{"formula": "In4AlAs3Sb2", "sg": "R3m, #160", "case": "+1.5% biaxial strain in the (0001) plane", "xc": "MACE-MPA-0 (machine-learned potential)", "lowest zone-centre optic mode frequency (negative when imaginary) [1/cm]": 27.03}
{"formula": "zircon-type lutetium phosphate", "sg": "I4_1/amd, #141", "case": "-1.5% uniaxial strain along [001]", "xc": "r²SCAN", "lowest zone-centre optic mode frequency (negative when imaginary) [1/cm]": 115.8, "orientation-averaged phonon thermal conductivity at 300 K [W/(m K)]": 16.25, "κ_lat ⊥ c at 300 K [W/(m K)]": 14.58, "lattice thermal conductivity κL along c at 300 K [W/(m K)]": 19.60, "directionally averaged lattice thermal conductivity at 300 K without isotope scattering [W/(m K)]": 16.27, "experiment": "unstrained LuPO4 (I41/amd): thermal conductivity 11.97 W/(m K) (polycrystal, 98% dense, 293 K, from thermal diffusivity and specific heat)"}
{"formula": "Sb4Se3", "sg": "Pnma, #62", "xc": "r2SCAN+D3(BJ)", "lowest zone-centre optic mode frequency (negative when imaginary) [1/cm]": 14.23}
{"formula": "TaMoZn4", "sg": "F-43m", "xc": "SevenNet-0 (machine-learned potential)", "lowest zone-centre optic mode frequency (negative when imaginary) [1/cm]": 12.20}
{"formula": "Zr4Au", "sg": "I4/mmm, #139", "xc": "HSE06", "lowest zone-centre optic mode frequency (negative when imaginary) [1/cm]": 71.98}
{"formula": "MnCu4In", "sg": "F-43m, #216", "case": "+1% uniaxial strain along [110]", "xc": "PET-OMat-S (machine-learned potential)", "lowest zone-centre optic mode frequency (negative when imaginary) [1/cm]": 62.91}
{"formula": "MgPtPd2", "sg": "P4/mmm, #123", "case": "+1% biaxial strain in the (001) plane", "xc": "PBEsol", "lowest zone-centre optic mode frequency (negative when imaginary) [1/cm]": 126.4}
{"formula": "CsSrCO3F", "sg": "P-6m2, #187", "case": "-0.75% biaxial strain in the (11-20) plane", "xc": "r²SCAN", "lowest zone-centre optic mode frequency (negative when imaginary) [1/cm]": 91.20, "mean high-frequency relative permittivity": 2.457, "polarization-averaged long-wavelength refractive index": 1.567}
{"formula": "La2LuScO6", "sg": "P-6m2, #187", "xc": "r2SCAN+D3(BJ)-ATM", "lowest zone-centre optic mode frequency (negative when imaginary) [1/cm]": 85.97, "mean high-frequency relative permittivity": 3.577, "polarization-averaged long-wavelength refractive index": 1.891, "signed birefringence (nε − nω)": 0.249}
{"formula": "KAlS2", "sg": "I-4m2, #119", "xc": "PBEsol", "lowest zone-centre optic mode frequency (negative when imaginary) [1/cm]": 109.7, "mean high-frequency relative permittivity": 4.372, "orientation-averaged phonon thermal conductivity at 300 K [W/(m K)]": 5.435, "κ_lat ⊥ c at 300 K [W/(m K)]": 6.973, "lattice thermal conductivity κL along c at 300 K [W/(m K)]": 2.358, "directionally averaged lattice thermal conductivity at 300 K without isotope scattering [W/(m K)]": 5.507}
{"formula": "Ba2Cl5", "sg": "Ibam", "xc": "r²SCAN", "lowest zone-centre optic mode frequency (negative when imaginary) [1/cm]": 57.32}
{"formula": "CsGeSbCl6", "sg": "P312", "xc": "PET-OMAD-S (machine-learned potential)", "lowest zone-centre optic mode frequency (negative when imaginary) [1/cm]": -74.94}